{"formula": "CdZn4O5", "sg": "Cm", "case": "-0.8% biaxial strain in the (001) plane", "xc": "GGA-PBEsol", "mean atomic volume [A^3/atom]": 13}
{"formula": "face-centered tetragonal indium metal", "xc": "r²SCAN", "mean atomic volume [A^3/atom]": 26, "lab value": "volume = 25.49 Å³/atom (diffraction)"}
{"formula": "Ge₅Si₇", "sg": "P3m1", "case": "(101̄0) biaxial strain, ε = -1.5%", "xc": "GGA-PBE", "mean atomic volume [A^3/atom]": 21}
{"formula": "cubic double perovskite barium iron molybdenum oxide", "xc": "PBE+U", "mean atomic volume [A^3/atom]": 13, "lab value": "volume = 13.13 Å³/atom (diffraction)"}
{"formula": "Mg₃Fe₃As₄", "sg": "P4̄3m", "xc": "GGA-PBEsol", "remark": "not the ground state", "mean atomic volume [A^3/atom]": 18}
{"formula": "Sr2TiSnO6", "sg": "I4/m", "case": "-0.8% uniaxial strain along [100]", "xc": "rigid-ion Morse (force field)", "remark": "doubtful: this method may have relaxed the cell to another structure than the given one", "mean atomic volume [A^3/atom]": 13}
{"formula": "NiZnInSb", "sg": "P3m1", "case": "(0001) biaxial strain, ε = +1%", "xc": "GGA-PBE", "mean atomic volume [A^3/atom]": 20}
{"formula": "ScNbSn₂F₆", "sg": "Amm2", "xc": "r²SCAN+rVV10", "mean atomic volume [A^3/atom]": 16}
{"formula": "ordered Sn₀.₁₂₅Ge₀.₁₂₅Si₀.₇₅", "sg": "R3m", "xc": "GFN1-xTB (tight binding)", "mean atomic volume [A^3/atom]": 23}
{"formula": "Hf₂TiNb₂N₅", "sg": "R3m", "xc": "GGA-PBEsol", "mean atomic volume [A^3/atom]": 11}
{"formula": "MgLiSn", "sg": "F-43m", "case": "+1% uniaxial strain along [111]", "xc": "PET-OMAD-S (machine-learned potential)", "mean atomic volume [A^3/atom]": 22}
{"formula": "VCoSi", "sg": "F4̄3m", "case": "(001) biaxial strain, ε = -3%", "xc": "GGA-PBE", "mean atomic volume [A^3/atom]": 13, "lab value": "unstrained VCoSi (Pnma): volume = 12.23 Å³/atom (293 K, diffraction)"}
{"formula": "AgInAsI", "sg": "R3m", "case": "-4.5% biaxial strain in the (11-20) plane", "xc": "LDA", "mean atomic volume [A^3/atom]": 28}
{"formula": "CoCu", "sg": "R3̄m", "case": "under uniaxial strain of -1.5% in the [112̄0] direction", "xc": "MACE-MPA-0 (machine-learned potential)", "mean atomic volume [A^3/atom]": 11}
{"formula": "willemite-II trisilicon tetranitride", "case": "under uniaxial strain of +1.5% in the [111] direction", "xc": "GFN1-xTB (tight binding)", "mean atomic volume [A^3/atom]": 11, "lab value": "unstrained Si3N4 (P63/m): volume = 10.39 Å³/atom (150 K, diffraction)"}
{"formula": "Sc₂AlInN₄", "sg": "Pmm2", "xc": "GGA-PBEsol", "mean atomic volume [A^3/atom]": 11}